First-principles data

| Crystal | Space group | System | Theory | Remark | Result | observed |
|---|---|---|---|---|---|---|
| AuTaTi$_2$ | Ama2, orthorhombic | - | r²SCAN | - | formation energy -0.3 eV per atom | - |
| Si$_3$GeSn$_2$ | P3m1, trigonal | - | r²SCAN | - | volume 25 Å³ per atom | - |
| Cd$_3$BeO$_4$ | I-42m, tetragonal | - | r²SCAN | - | density 6.482 g/cm³; mean distance to the nearest neighbour 1.867 Å; lattice constant a 4.772 Å; lattice constant c 9.232 Å; mean distance from the Cd site to its 4 nearest neighbours 2.198 Å | - |
| InTaO$_2$ | R-3m, rhombohedral | - | HSE | - | volume 15 Å³ per atom | - |
| Ag$_2$SiSe$_3$ | P2$_1$/c, monoclinic | on the lattice of Ag2SiS3 | HSEsol+SOC | - | calculated band gap 1.6 eV | - |
| La$_2$Br$_4$ICl | Amm2, orthorhombic | at 4 GPa | HSE | - | calculated smallest direct gap 3.287 eV | - |
| PtRh$_3$Ir$_2$Ti$_2$ | Fmmm, orthorhombic | - | HSE | - | density of states within about 0.4 eV of the Fermi level 0.427 states/eV per atom; shear modulus (Hill average) 179.2 GPa; Young's modulus (Hill average) 446.0 GPa; highest zone-centre vibration of the computed cell 269.6 cm⁻¹; energy of mixing from TiIrPt2 and TiIrRh2 in the P4/mmm structure -30.69 meV/atom; Poisson's ratio (Hill average) 0.244 | - |
| Pt$_2$ZrS$_2$Te$_4$ | P3m1, trigonal | +1.5% biaxial strain in the (0001) plane | rVV10 | without LO-TO splitting | highest zone-center phonon 268 cm⁻¹ | - |
| ordered AlAs$_{0.5}$Sb$_{0.5}$ | P-4m2, tetragonal | - | SCAN | without LO-TO splitting | highest zone-center phonon 369 cm⁻¹ | - |
| GeGa2O4 | Ama2 | -1% biaxial strain in the (010) plane | HSE12 | - | calculated band gap 5.1 eV | - |
| In$_2$AgLiS$_4$ | I-4, tetragonal | - | PET-MAD-S 1.6 (machine-learned potential) | - | bulk modulus 46 GPa | - |
| SnMgCuAgTe$_4$ | I-4, tetragonal | +1% uniaxial strain along [001] | B3PW91 | - | calculated band gap 1.1 eV | - |
| In2TaNbO8 | P2 | - | PBEsol+DMFT | - | largest lasting moment of a d shell in the paramagnet 0.025 μB; largest instantaneous moment of a d shell 1.355 μB | - |
| CsRbLi2Hg2Te4 | Cmm2 | - | PBEsol+SOC | doubtful: it includes the strain energy of another functional's geometry | formation energy -0.7 eV per atom | - |
| Ni$_2$FeTe$_4$ | C2/m, monoclinic | - | N12 | doubtful: the average over energy may be far from the value at the Fermi level itself, and can even change the other way | density of states within about 0.2 eV of the Fermi level 0.758 states/eV per atom | - |
| In$_3$Te$_4$ | R-3m, rhombohedral | +0.5% biaxial strain in the (0001) plane | r2SCAN+D3(BJ) | - | calculated band gap 0.0 eV | - |
| Pb3ZnS3Te | R3m | - | GGA-PBEsol | - | formation energy -0.4 eV per atom | - |
| V$_2$ZrS$_5$Se | Cm, monoclinic | - | r2SCAN+rVV10 | - | density of states within about 0.2 eV of the Fermi level 0.363 states/eV per atom; spin polarisation near the Fermi level 80.38 %; largest spin moment on one atom 1.163 μB | - |
| AlMgSc | Imma, orthorhombic | - | HISS | - | lowest optical phonon at the zone centre (negative if imaginary) 122.3 cm⁻¹ | - |
| Bi2S3 | R-3c | - | GGA-PBEsol | - | volume 27 Å³ per atom | Bi2S3 (Pnma): volume 24.91 Å³/atom (diffraction) |
| AgScSSe | Cm, monoclinic | -3% biaxial strain in the (010) plane | PBE0 | - | calculated smallest direct gap 3.040 eV | - |
| CaCd3Ru2Zn6 | R3m | - | PET-OMAD-S (machine-learned potential) | - | transverse speed of sound in a polycrystal 2.119 km/s; elastic Debye temperature 279.7 K | - |
| AgRhMo$_2$ | Pmmm, orthorhombic | on the lattice of Mo2RhNi | DFT-LDA | - | density of states within about 0.2 eV of the Fermi level 0.753 states/eV per atom; mean Fermi velocity 4.177 10⁵ m/s | - |
| ZnIrLa | P-6m2, hexagonal | +0.8% uniaxial strain along [1-100] | r2SCAN+SOC | - | density of states within about 0.2 eV of the Fermi level 0.478 states/eV per atom; mean Fermi velocity 3.919 10⁵ m/s; energy relative to the unstrained cell -0.016 meV/atom; uniaxial stress, positive in tension -0.027 GPa | - |